Simulation summary

## NiPdGe₂ (#31), +2.4% equibiaxial strain in (001)
PBE results
average DOS within approximately ±0.2 eV of the Fermi level: 0.301 states/eV per atom
E_strain: 8.803 meV atom⁻¹
average in-plane normal stress (+ tensile, − compressive): 3.666 GPa

## Sn₄Ga (#68)
LAK results
remark: doubtful: it includes the strain energy of another functional's geometry
formation energy: 0.4 eV/atom

## lutetium disilicate (#12), ε_[100] = -1.2%, uniaxial
PBE0@PBE results
calculated smallest direct gap: 7.483 eV
observed: unstrained Lu2Si2O7 (C2/m): optical gap = 7.15 eV (10 K, exciton peak in synchrotron VUV luminescence excitation)

## In4Al3P7 (R3m)
PET-MAD-S 1.6 (machine-learned potential) results
incompressibility: 71 GPa

## W₃Fe₅ (#229)
WC results
net magnetization: 1.1 Bohr magnetons per atom

## face-centered cubic copper, +0.8% equibiaxial strain in (001)
PBE results
remark: doubtful
strain perpendicular to the (001) plane: -1.147 %

## K4CuP2 (R-3m)
PBEsol results
mean atomic volume: 32 Å³/atom

## ordered Zn₀.₇₅Hg₀.₂₅Te (#160)
Stillinger-Weber (force field) results
mean atomic volume: 30 Å³/atom